{"formula": "nitratine (NaNO3)", "sg": "R-3c", "xc": "r²SCAN+rVV10", "atomic volume [Å³/atom]": 11.7, "experimental value": "volume = 12.28 Å³/atom (diffraction)"}
{"formula": "monoclinic AlAgSeS", "sg": "Cc", "xc": "r²SCANh", "atomic volume [Å³/atom]": 22.8}
{"formula": "monoclinic NaGeSbO5", "sg": "C2/c", "xc": "r²SCAN+rVV10", "atomic volume [Å³/atom]": 12.2, "experimental value": "volume = 12.21 Å³/atom (diffraction)"}
{"formula": "cubic Sc16NiMg7O32", "sg": "P-43m", "xc": "r²SCAN0", "atomic volume [Å³/atom]": 11.8}
{"formula": "hexagonal ZnKSb", "sg": "P63/mmc", "xc": "HSE06", "atomic volume [Å³/atom]": 31.8, "experimental value": "volume = 31.24 Å³/atom (diffraction)"}
{"formula": "tetragonal Zn2GeSe4", "sg": "I-42m", "xc": "r²SCAN+rVV10", "atomic volume [Å³/atom]": 24.0}
{"formula": "tetragonal Ru2CsAs2", "sg": "I4/mmm", "xc": "r2SCAN", "atomic volume [Å³/atom]": 24.4}
{"formula": "orthorhombic Ga6Mn2Zr3", "sg": "Pmmn", "xc": "r2SCAN", "atomic volume [Å³/atom]": 17.0}
{"formula": "Nd5AsS4", "sg": "I4/mmm", "xc": "r2SCAN", "atomic volume [Å³/atom]": 24.6}
{"formula": "tetragonal HgK2GeTe4", "sg": "I-42m", "xc": "r2SCAN", "atomic volume [Å³/atom]": 34.0}
{"formula": "orthorhombic RuRb2O4", "sg": "Pnma", "xc": "r2SCAN", "atomic volume [Å³/atom]": 19.9}
{"formula": "tetragonal OsMn2Ge5", "sg": "P-4n2", "xc": "r2SCAN", "atomic volume [Å³/atom]": 15.1}